C20H14N4 in P-1, at 3 GPa
functional: r2SCAN+D3(BJ)
volume: 8.3 Å³ per atom
measured: C20H14N4 (P-1) at ambient pressure: volume 10.10 Å³/atom (150 K, diffraction)